Task: estimate the PBE0 result for α-quartz SiO2 [P3221].
Answer: computed band gap 8.41 eV
In experiments on it, the band gap is 9.0 eV (quartz, approximate).

Task: estimate the HSE06@PBE result for ordered CdS0.25Se0.5Te0.25 [Pm, no. 6] (+1.5% uniaxial strain along [010], other dimensions held).
Answer: computed band gap 0.98 eV

Q: What does GGA-PBEsol give for PdNi6Cu2Sn3 [P-3m1, no. 164] (at 3 GPa)?
A: The computed band gap is 0.00 eV.

Task: estimate the r²SCAN result for ordered Ga0.25Al0.75N [Pm, no. 6] (+2.25% biaxial strain in the (001) plane).
Answer: computed band gap 3.85 eV
As measured, Ga0.25Al0.75N (alloy, wurtzite, P63mc) has a band gap of 5.25 eV (film, 300 K, deep-UV photoluminescence).

Task: estimate the HSE06@PBE result for 6H-ZnS [P63mc].
Answer: computed band gap 3.20 eV
When ZnS (P63mc) is measured, the band gap is 3.84 eV (6H).

Q: What does PBE0@PBE give for alpha-Si3N4 [P31c, no. 159] (+0.8% uniaxial strain along [0001])?
A: The computed band gap is 6.93 eV.
As measured, unstrained Si3N4 (P31c) has an optical gap of 5.6 eV (powder, diffuse reflectance edge).

Q: What does GGA-PBE give for AuAlPCl [R3m]?
A: The computed band gap is 0.00 eV.

Q: What does GGA-PBE give for AgBiS2 [R-3m, no. 166] (started as P-3m1)?
A: The computed band gap is 0.43 eV.
Measurements on AgBiS2 (cubic distorted rocksalt, Fm-3m) find an optical gap of 0.9 eV (bulk).

Task: estimate the GGA-PBE result for Ni4As3Bi [Pmm2, no. 25] (-1.5% uniaxial strain along [100]).
Answer: computed band gap 0.00 eV

Q: What does HSE give for ordered Hf0.25Zr0.5Ti0.25O2 [C222, no. 21] (+3% biaxial strain in the (001) plane)?
A: The computed band gap is 4.59 eV.

Task: estimate the HSE06@PBE result for BeBrCl [Ima2, no. 46] (+2% uniaxial strain along [001]).
Answer: computed band gap 7.01 eV

Task: estimate the r2SCAN+rVV10 result for GeAs2STe3 [R3m] (on the lattice of GeSb2STe3) (remark: doubtful: so small a gap may close between the k-points).
Answer: computed band gap 0.04 eV

Q: What does r²SCAN give for ordered Mg0.5Hg1.5GeSe4 [C2, no. 5] (+0.8% biaxial strain in the (001) plane)?
A: The computed band gap is 0.80 eV.

Q: What does GGA-PBEsol give for cubic double perovskite Sr2MnWO6?
A: The computed band gap is 0.00 eV.

Q: What does GGA-PBEsol give for Sr2SbNbTe6 [P-3m1, no. 164]?
A: The computed band gap is 0.00 eV.

Q: What does GW (G0W0 from PBE) give for CsKHfF6 [P3m1]?
A: The computed band gap is 10.62 eV.